{"compound": "ZrTiCuGa", "space_group": "F-43m", "method": "DFT-r2SCAN", "volume per atom [Å³ per atom]": 17}
{"compound": "BaPdCuSi", "space_group": "R3m", "method": "DFT-r2SCAN", "volume per atom [Å³ per atom]": 22}
{"compound": "tantalum cobalt rhodium germanide Ta2CoRhGe2", "space_group": "Pm, No. 6", "method": "DFT-r2SCAN", "volume per atom [Å³ per atom]": 16}
{"compound": "Ca2Zn(BO3)2", "space_group": "C2/m", "method": "DFT-r2SCAN", "volume per atom [Å³ per atom]": 10}
{"compound": "palladium gallium phosphide Pd7GaP2", "space_group": "I4/mmm, No. 139", "method": "DFT-r2SCAN", "volume per atom [Å³ per atom]": 15}
{"compound": "Cr-Ir compound Cr5Ir", "space_group": "Cmmm, No. 65", "method": "DFT-r2SCAN", "volume per atom [Å³ per atom]": 13}
{"compound": "Ti2VB4", "space_group": "Immm", "method": "DFT-r2SCAN", "volume per atom [Å³ per atom]": 9}
{"compound": "Ti-Mo-Zn compound Ti4Mo3Zn", "space_group": "Pmmm, No. 47", "method": "DFT-r2SCAN", "volume per atom [Å³ per atom]": 16}
{"compound": "Pb2OICl", "space_group": "Cmme, No. 67", "method": "r²SCAN+rVV10", "volume per atom [Å³ per atom]": 27}
{"compound": "iron cobalt copper germanide FeCoCuGe2", "space_group": "Pmma, No. 51", "method": "DFT-r2SCAN", "volume per atom [Å³ per atom]": 13}
{"compound": "La3PtBi", "space_group": "Cmcm", "method": "r²SCAN+rVV10", "volume per atom [Å³ per atom]": 31}
{"compound": "calcium plutonium telluride Ca4PuTe5", "space_group": "I4/mmm, No. 139", "method": "r²SCAN+rVV10", "volume per atom [Å³ per atom]": 32}
{"compound": "aluminum tungsten molybdenum oxide AlW2MoO8", "space_group": "P2/c, No. 13", "method": "r²SCAN+U", "volume per atom [Å³ per atom]": 11}
{"compound": "nickel tin sulfide Ni5SnS2", "space_group": "I4/mmm, No. 139", "method": "r²SCAN+rVV10", "volume per atom [Å³ per atom]": 14}
{"compound": "Zr-Ir-Zn compound Zr4IrZn", "space_group": "I422, No. 97", "method": "DFT-r2SCAN", "volume per atom [Å³ per atom]": 20}
{"compound": "LaAgOS", "space_group": "P4bm, No. 100", "lab value": "LaAgOS (P4/nmm): volume 18.74 Å³/atom (diffraction)", "method": "DFT-r2SCAN", "volume per atom [Å³ per atom]": 19}